DFT results

We ran optB86b-vdW on Ba2BiTaO6 [C2/m, monoclinic] (under uniaxial strain of -1% in the [001] direction) and found that its calculated smallest valence-to-conduction band gap at the same k-point is 2.555 eV. Experimentally, Ba2BiTaO6 (R-3) has a band gap of 3.2 eV (film, 40 nm, optical absorption).
When MgGa2PbN4 [I-42m] is calculated with mTASK, the calculated band gap is 1.40 eV.
When Mg2HgZn3S6 [P3m1, trigonal] is calculated with PBEsol, the formation energy per atom is -0.90 eV per atom.
We ran LDA on NaKSe [R-3m, rhombohedral] and found that its calculated smallest valence-to-conduction band gap at the same k-point is 1.567 eV.
We ran TASK on hafnium germanate (HfGeO4) [I4_1/amd, tetragonal] and found that its average electron effective mass is 0.54 m_0.
We ran r2SCAN on Ba2Bi3 [Immm, orthorhombic] ((001) plane strained biaxially by +2%, remaining dimensions unchanged) and found that its electronic density of states near the Fermi level (within about 0.2 eV) is 0.468 states/eV per atom, its energy difference ΔE with respect to the unstrained lattice is 8.445 meV/atom and its mean in-plane stress (negative in compression) is 1.624 GPa.
We ran LDA on Sc3TaO [Pm-3m, cubic] and found that its incompressibility is 127 GPa.
When AgSnSb [F-43m, cubic] (under uniaxial strain of +1.5% in the [001] direction) is calculated with r2SCAN (remark: doubtful), the minimum optical phonon frequency ω_min at the Γ point (imaginary modes negative) is 28.30 cm⁻¹.
When HfPdNiGa [F-43m] is calculated with PBEsol, the formation energy per atom is -0.64 eV per atom.
We ran SevenNet-l3i5+D3(BJ) (machine-learned potential) on PtN2O2 [R-3m, rhombohedral] (external pressure of 3 GPa) (remark: without LO-TO splitting) and found that its maximum zone-center phonon frequency (no LO-TO splitting) is 2452 cm⁻¹.
When TaVO5 [P-1] is calculated with HSE12s, the calculated band gap is 3.32 eV.
When Ti2CuAl9 [P-3m1] is calculated with PBEsol, the bulk resistivity at room temperature is 18.4 μΩ cm.